Crystal & Space group & System & measured & Functional & Remark & Result \\
\hline
Mo$_2$Si$_6$Ti & C222, No. 21 & neutral vacant titanium site, cell size N$_{atoms}$ = 36 & - & r2SCAN+SOC & - & density of states within about 0.4 eV of the Fermi level 0.272 states/eV per atom \\
B2 AlCo & Pm$\bar{3}$m, No. 221 & (1 1 0) facet, 18.1 Å thick layer & - & LDA & - & work function 5.10 eV \\
Ga2Al3AsSb4 & R3m & (11-20) surface, 6.4 Å film & - & PBEsol & - & mean distance to the nearest neighbour 2.596 Å; distance between the film's outermost nuclei 4.934 Å; shortest distance between two atoms 2.430 Å \\
C$_3$HfTa$_2$ & I4/mmm, No. 139 & neutral tantalum on the hafnium site, 30 atoms per supercell, pure elements as reference & - & PBEsol & - & formation energy 0.67 eV \\
AlAs$_4$GaIn$_2$ & P$\bar{4}$2m, No. 111 & - & - & MS2 & doubtful: it includes the strain energy of another functional's geometry & formation energy -0.34 eV/atom \\
wurtzite GaP & P6$_3$mc, No. 186 & (10$\bar{1}$0) facet, 10.1 Å thick layer & GaP (P63mc): band gap 2.19 eV (nanostructure, film, 10 K, photoluminescence excitation) & HSE06@PBE & - & calculated smallest direct gap 2.240 eV \\
1T-PtSe2 & P-3m1 & neutral Pt vacancy, under +1.5% of biaxial strain in the (0001) plane, 27-atom cell & - & GFN1-xTB (tight binding) & doubtful: the average over energy may be far from the value at the Fermi level itself, and can even change the other way & density of states within about 0.4 eV of the Fermi level 0.131 states/eV per atom \\
InN$_2$Sc & Pmmn, No. 59 & (0 1 0) facet, 6.9 Å thick layer & - & PBE & - & electron affinity 2.88 eV \\
orthorhombic PtSi & - & (1 0 0) facet, 8.4 Å thick layer & PtSi (Pnma): work function 5.4 eV (300 K) & PBE & - & work function 5.02 eV \\
PdZn & - & (101) film, about 9 Å thick, with Au for the outermost Zn & - & PBE & - & density of states within about 0.2 eV of the Fermi level 0.307 states/eV per atom \\
KVSe2 & C2/c & - & - & optB88-vdW & - & formation energy -0.97 eV/atom \\
Hf3Zr2C2N3 & R3m & - & - & MACE-MPA-0 (machine-learned potential) & - & formation energy -1.50 eV/atom \\
Al$_3$PSb$_2$ & Imm2, No. 44 & (1 0 0) facet, 6.3 Å thick layer & - & HSE06@PBE & - & ionization potential 5.51 eV \\
L11 NiCu & R-3m & (10-10) surface, 4.3 Å film & - & AM05 & - & density of states within about 0.2 eV of the Fermi level 1.203 states/eV per atom; spin polarisation near the Fermi level -61.09 %; largest spin moment on one atom 0.583 μB \\
defect chalcopyrite Ga$_2$Te$_4$Zn & - & - & - & PBE & doubtful & static dielectric constant 13.6 \\
BiSbSc$_2$Se$_4$Te$_2$ & Cm, No. 8 & 2D form, layer count 1 & - & PBE+D3(BJ) & doubtful & electron effective mass 0.63 m_e \\